Computed values

Calculations on BaZnCdO₃ [Imm2] with DFT (PBEsol) yield a volume of 14 Å³/atom.
With DFT (r2SCAN), we obtain for TiPtNiZn [I-4m2] (-0.75% uniaxial deformation along [100]) a volume of 14 Å³/atom.
With DFT (PBEsol), we obtain for Au₃As [Pm-3m] a volume of 29 Å³/atom.
With DFT (PBEsol), we obtain for WHfTaC₃ [Imm2] a volume of 11 Å³/atom.
With r²SCAN+rVV10, we obtain for Hf₃MoC₄ [Cmmm] a volume of 12 Å³/atom.
With PET-MAD-S 1.6 (machine-learned potential), we obtain for La₆MoO₁₂ [R-3] a volume of 16 Å³/atom.
With rigid-ion Morse (force field), we obtain for rutile germanium dioxide (+1% uniaxial deformation along [110]) a volume of 9 Å³/atom. Experiment gives unstrained GeO2 (P42/mnm) a volume of 9.21 Å³/atom (diffraction).
With DFT (PBEsol), we obtain for Ga₄N₃Sb [Pm] a volume of 16 Å³/atom.
Calculations on Ca₄YScS₆ [C2/m] with r²SCAN+SOC yield a volume of 22 Å³/atom.
With WC, we obtain for LiZrIrSn [F-43m] a volume of 17 Å³/atom.
With PET-MAD-S 1.6 (machine-learned potential), we obtain for hcp titanium (+1% uniaxial deformation along [0001]) a volume of 18 Å³/atom. As measured, unstrained Ti (P63/mmc) has a volume of 17.66 Å³/atom (diffraction).
Calculations on PdCl3F [Cm] with DFT (PBEsol) yield a volume of 20 Å³/atom.
Calculations on ScInGa2N4 [P3m1] (at 3 GPa) with DFT (PBEsol) yield a volume of 13 Å³/atom.
Calculations on GdTeSe₂O [P4/nmm] with hybrid DFT (HSE06) yield a volume of 22 Å³/atom.
With optB88-vdW, we obtain for fluorite ceria ((001) in-plane biaxial strain of -2.4%) a volume of 13 Å³/atom. Measurements on unstrained CeO2 (Fm-3m) find a volume of 13.19 Å³/atom (295 K, diffraction).
With DFT-LDA, we obtain for AlN (aluminum nitride) [P4₂/mnm] a volume of 11 Å³/atom. Experimentally, AlN (P63mc) has a volume of 10.43 Å³/atom (diffraction).
Calculations on AuScO₂ [R-3m] with MACE-MPA-0 (machine-learned potential) yield a volume of 14 Å³/atom.
With DFT (r2SCAN), we obtain for PdSbSe [Pmn2₁] a volume of 23 Å³/atom. In experiments on PdSbSe (P213), the volume is 21.08 Å³/atom (diffraction).
With DFT (r2SCAN), we obtain for CdAl₄As₄S [R3m] a volume of 23 Å³/atom.
Calculations on stibnite antimony trisulfide [Pnma] with rVV10 yield a volume of 25 Å³/atom. In experiments on it, the volume is 24.25 Å³/atom (173 K, diffraction).
Calculations on GaAl2As2Sb [I-4m2] (+1.5% uniaxial strain along [100]) with DFT (PBEsol) yield a volume of 25 Å³/atom.
With PET-OMat-S (machine-learned potential), we obtain for RuZn₂Ga [P6₃/mmc] a volume of 16 Å³/atom.
With MACE-MPA-0 (machine-learned potential), we obtain for Mg₆HfO₈ [Fm-3m] a volume of 11 Å³/atom.
Calculations on Heusler Fe₂GaV ((001) in-plane biaxial strain of -0.75%) with DFT (PBEsol) yield a volume of 11 Å³/atom.
With DFT (r2SCAN), we obtain for rock-salt hafnium nitride [Fm-3m] a volume of 12 Å³/atom. Experiment gives it a volume of 11.53 Å³/atom (diffraction).
With PET-OMat-S (machine-learned potential), we obtain for CN [Pnnm] a volume of 6 Å³/atom.
Calculations on Ti2S2SeTe [P3m1] with DFT-LDA yield a volume of 20 Å³/atom.
Calculations on NbWSiC₃ [P3m1] ((10-10) in-plane biaxial strain of +1.6%) with DFT (PBEsol) yield a volume of 12 Å³/atom.
With MACE-MPA-0 (machine-learned potential), we obtain for TaMoSi [Cmcm] a volume of 16 Å³/atom.
Calculations on cubic TiS2 [Fd-3m] (-2.25% biaxial strain in the (110) plane) with DFT (PBEsol) yield a volume of 18 Å³/atom. Experiment gives unstrained TiS2 (C2/m) a volume of 39.12 Å³/atom (diffraction).
With DFT (PBEsol), we obtain for Sr4Sc4In3Ga [I4mm] (+1% uniaxial strain along [110]) a volume of 30 Å³/atom.
Calculations on Nb₄InAlC₂ [P-6m2] with SCAN yield a volume of 15 Å³/atom.